We ran rev-vdW-DF2 on tetragonal ZnPbO2 (P4mm) (under uniaxial strain of +1% in the [100] direction) and found that its lattice constant c is 4.073 Å, its density is 7.724 g/cm³, its mean distance to the nearest neighbour is 2.115 Å, its shortest distance from O to its first shell of neighbours is 2.020 Å, its longest distance from O to its first shell of neighbours is 2.048 Å and its mean transverse strain is -0.483 %. We ran DFT (PBEsol) on LuNbO4 (P-4m2) (at 20 GPa) (remark: doubtful) and found that its lattice constant c is 5.029 Å. When tetragonal Li4CuF5 (I4/mmm) is calculated with DFT (PBEsol) (remark: doubtful), the lattice constant c is 21.64 Å. We ran DFT (PBEsol) on tetragonal ordered HgSe0.8Te0.2 (I-4m2) (under uniaxial strain of +0.5% in the [100] direction) and found that its lattice constant c is 30.77 Å, its density is 7.971 g/cm³, its mean distance to the nearest neighbour is 2.683 Å, its shortest distance from Se to its first shell of neighbours is 2.668 Å, its longest distance from Se to its first shell of neighbours is 2.677 Å and its mean transverse strain is -0.186 %. When rhombohedral ordered AgTa0.5Nb0.5O3 (R3) ((11-20) in-plane biaxial strain of -2%) is calculated with DFT (PBE), the lattice constant c is 13.70 Å, the density is 7.915 g/cm³, the mean distance to the nearest neighbour is 2.025 Å, the shortest distance from O to its first shell of neighbours is 1.909 Å, the longest distance from O to its first shell of neighbours is 2.146 Å and the strain normal to the (11-20) plane is 2.170 %. When trigonal MnFe2 (P-3m1) ((10-10) in-plane biaxial strain of -1.5%) is calculated with DFT (PBE), the lattice constant c is 2.394 Å, the density is 8.313 g/cm³, the mean distance to the nearest neighbour is 2.394 Å, the shortest distance from Mn to its first shell of neighbours is 2.394 Å, the longest distance from Mn to its first shell of neighbours is 2.470 Å and the strain normal to the (10-10) plane is 1.238 %. When GaTaCGe (P3m1) is calculated with DFT (PBEsol) (remark: doubtful), the lattice constant c is 14.73 Å. When tetragonal ordered HfSn0.5Si0.5O4 (I-4m2) ((100) in-plane biaxial strain of +3%) is calculated with DFT (r2SCAN), the lattice constant c is 6.569 Å, the density is 7.065 g/cm³, the mean distance to the nearest neighbour is 1.845 Å, the shortest distance from Sn to its first shell of neighbours is 1.938 Å, the longest distance from Sn to its first shell of neighbours is 1.941 Å and the strain normal to the (100) plane is -2.318 %. We ran DFT (PBE) on Na3NbO8 (I-42m) (remark: doubtful) and found that its lattice constant c is 8.111 Å. We ran DFT (PBE) on tetragonal Sr2CaTi2O7 (I4mm) ((100) in-plane biaxial strain of +0.75%) and found that its lattice constant c is 20.30 Å, its density is 4.488 g/cm³, its mean distance to the nearest neighbour is 2.104 Å, its shortest distance from Ca to its first shell of neighbours is 2.400 Å, its longest distance from Ca to its first shell of neighbours is 2.786 Å and its strain normal to the (100) plane is -0.445 %. When tetragonal AgCuIn2Se2S2 (P-4) ((100) in-plane biaxial strain of +1.6%) is calculated with DFT (PBE), the lattice constant c is 11.93 Å, the density is 5.087 g/cm³, the mean distance to the nearest neighbour is 2.465 Å, the shortest distance from Se to its first shell of neighbours is 2.486 Å, the longest distance from Se to its first shell of neighbours is 2.655 Å and the strain normal to the (100) plane is -2.271 %. We ran DFT (PBE) on rhombohedral Eu2OTe (R-3m) (under uniaxial strain of +0.8% in the [11-20] direction) and found that its lattice constant c is 20.78 Å, its density is 7.701 g/cm³, its mean distance to the nearest neighbour is 2.765 Å, its shortest distance from O to its first shell of neighbours is 2.636 Å, its longest distance from O to its first shell of neighbours is 2.682 Å and its mean transverse strain is -0.301 %. We ran DFT-LDA on Ba2ScTaO6 (P4/mmm) (remark: doubtful) and found that its lattice constant c is 8.197 Å. We ran DFT (PBEsol) on 10H-ZnS (P63mc) ((10-10) in-plane biaxial strain of +1.6%) and found that its lattice constant c is 31.45 Å, its density is 4.129 g/cm³, its mean distance to the nearest neighbour is 2.327 Å, its shortest distance from Zn to its first shell of neighbours is 2.326 Å, its longest distance from Zn to its first shell of neighbours is 2.346 Å and its strain normal to the (10-10) plane is -1.287 %. In experiments on unstrained ZnS (phase not stated), the density is 4.09 g/cm³ (300 K). In experiments on unstrained ZnS (wurtzite 10H, P63mc), a = 3.824, c = 31.2 Å. We ran DFT (PBEsol) on tetragonal SrHfSb2Te2 (P4mm) ((100) in-plane biaxial strain of -2.25%) and found that its lattice constant c is 9.069 Å, its density is 7.839 g/cm³, its mean distance to the nearest neighbour is 3.029 Å, its shortest distance from Sr to its first shell of neighbours is 3.229 Å, its longest distance from Sr to its first shell of neighbours is 3.455 Å and its strain normal to the (100) plane is 2.391 %. When Li2TaNbO6 (R3) (+1% biaxial strain in the (11-20) plane) is calculated with DFT (PBE), the lattice constant c is 14.10 Å, the density is 5.792 g/cm³, the mean distance to the nearest neighbour is 1.938 Å, the shortest distance from Ta to its first shell of neighbours is 1.904 Å, the longest distance from Ta to its first shell of neighbours is 2.149 Å and the strain normal to the (11-20) plane is -0.601 %. We ran DFT-LDA on Zn4Ta2O9 (P-3c1) (+2% biaxial strain in the (10-10) plane) and found that its lattice constant c is 14.29 Å, its density is 7.853 g/cm³, its shortest distance from Ta to its first shell of neighbours is 1.882 Å, its longest distance from Ta to its first shell of neighbours is 2.147 Å and its strain normal to the (10-10) plane is -1.937 %. When tetragonal ordered MgSn0.5Si0.5N2 (I-4) ((100) in-plane biaxial strain of -1.5%) is calculated with DFT (PBEsol), the lattice constant c is 8.666 Å, the density is 4.342 g/cm³, the mean distance to the nearest neighbour is 1.877 Å, the shortest distance from Sn to its first shell of neighbours is 2.053 Å, the longest distance from Sn to its first shell of neighbours is 2.057 Å and the strain normal to the (100) plane is 1.509 %. When rhombohedral ordered Hg0.6Zn0.4Se0.4Te0.6 (R3m) (under uniaxial strain of +1.2% in the [11-20] direction) is calculated with DFT (PBE), the lattice constant c is 54.68 Å, the density is 6.716 g/cm³, the mean distance to the nearest neighbour is 2.671 Å, the shortest distance from Se to its first shell of neighbours is 2.484 Å, the longest distance from Se to its first shell of neighbours is 2.735 Å and the mean transverse strain is -0.398 %. When ilmenite LiNbO3 ((10-10) in-plane biaxial strain of +2.4%) is calculated with DFT (PBEsol), the lattice constant c is 14.50 Å, the density is 4.310 g/cm³, the mean distance to the nearest neighbour is 1.937 Å, the shortest distance from Nb to its first shell of neighbours is 1.883 Å, the longest distance from Nb to its first shell of neighbours is 2.144 Å and the strain normal to the (10-10) plane is -1.399 %. When unstrained LiNbO3 (R-3) is measured, a = 5.212, c = 14.356 Å (diffraction). When unstrained LiNbO3 (ilmenite, R3c) is measured, the density is 4.628 g/cm³ (single crystal). When tetragonal YGe2NbO8 (I-4) (under uniaxial strain of +1% in the [100] direction) is calculated with DFT (PBEsol), the lattice constant c is 10.65 Å, the density is 5.963 g/cm³, the mean distance to the nearest neighbour is 1.844 Å, the shortest distance from O to its first shell of neighbours is 1.777 Å, the longest distance from O to its first shell of neighbours is 1.792 Å and the mean transverse strain is -0.322 %. We ran DFT (PBEsol) on tetragonal ordered Cd0.5Hg0.5Te (P-4m2) (under uniaxial strain of +1% in the [100] direction) and found that its lattice constant c is 6.439 Å, its density is 6.832 g/cm³, its mean distance to the nearest neighbour is 2.817 Å, its shortest distance from Hg to its first shell of neighbours is 2.823 Å, its longest distance from Hg to its first shell of neighbours is 2.826 Å and its mean transverse strain is -0.360 %. When tetragonal ordered Ba0.8Ca0.2O (I4/mmm) ((100) in-plane biaxial strain of -0.8%) is calculated with DFT (PBE), the lattice constant c is 27.29 Å, the density is 5.392 g/cm³, the mean distance to the nearest neighbour is 2.563 Å, the shortest distance from Ba to its first shell of neighbours is 2.548 Å, the longest distance from Ba to its first shell of neighbours is 3.042 Å and the strain normal to the (100) plane is 0.556 %. We ran PBE+D3(BJ) on rhombohedral TiSeTe (R3m) (remark: doubtful) and found that its lattice constant c is 19.49 Å. When AuGaSe2 (R3m) is calculated with DFT (PBE) (remark: doubtful), the lattice constant c is 20.17 Å. When trigonal In2AlN3 (P3m1) ((10-10) in-plane biaxial strain of +2%) is calculated with DFT (PBEsol), the lattice constant c is 16.92 Å, the density is 5.863 g/cm³, the mean distance to the nearest neighbour is 2.041 Å, the shortest distance from N to its first shell of neighbours is 1.891 Å, the longest distance from N to its first shell of neighbours is 2.218 Å and the strain normal to the (10-10) plane is -1.688 %. We ran DFT (PBEsol) on LiAsCr4O8 (I-4m2) (-0.5% biaxial strain in the (001) plane) and found that its lattice constant c is 8.224 Å, its density is 4.784 g/cm³, its mean distance to the nearest neighbour is 1.975 Å, its shortest distance from Li to its first shell of neighbours is 1.977 Å, its longest distance from Li to its first shell of neighbours is 1.977 Å and its strain normal to the (001) plane is 0.672 %. We ran DFT (PBEsol) on Li2SrSnS4 (I-42m) (+2.4% uniaxial strain along [100]) and found that its lattice constant c is 7.752 Å, its density is 3.312 g/cm³, its mean distance to the nearest neighbour is 2.500 Å, its shortest distance from Li to its first shell of neighbours is 2.448 Å, its longest distance from Li to its first shell of neighbours is 2.499 Å and its mean transverse strain is -0.707 %. Measurements on unstrained Li2SrSnS4 (tetragonal, I-42m) find a density of 3.296 g/cm³ (calculated from X-ray cell). Measurements on unstrained Li2SrSnS4 (I-42m) find a = 6.659, c = 7.918 Å (296 K, diffraction). We ran rev-vdW-DF2 on PbMgSSe (P-6m2) (remark: doubtful) and found that its lattice constant c is 13.52 Å. When Sr2TiNbO6 (P4/mmm) (+2.4% biaxial strain in the (100) plane) is calculated with DFT (r2SCAN), the lattice constant c is 4.085 Å, the density is 5.266 g/cm³, the mean distance to the nearest neighbour is 2.156 Å, the shortest distance from Ti to its first shell of neighbours is 1.989 Å, the longest distance from Ti to its first shell of neighbours is 2.043 Å and the strain normal to the (100) plane is -1.676 %. When orthorhombic ordered InSe0.5S0.5 (Pmn21) is calculated with DFT (PBE) (remark: doubtful), the lattice constant c is 4.968 Å. When tetragonal AlAsS2Se2 (P-4) (under uniaxial strain of -2% in the [110] direction) is calculated with PBE+D3(BJ), the lattice constant c is 8.420 Å, the density is 3.453 g/cm³, the mean distance to the nearest neighbour is 2.287 Å, the shortest distance from Al to its first shell of neighbours is 2.275 Å, the longest distance from Al to its first shell of neighbours is 2.416 Å and the mean transverse strain is 0.971 %.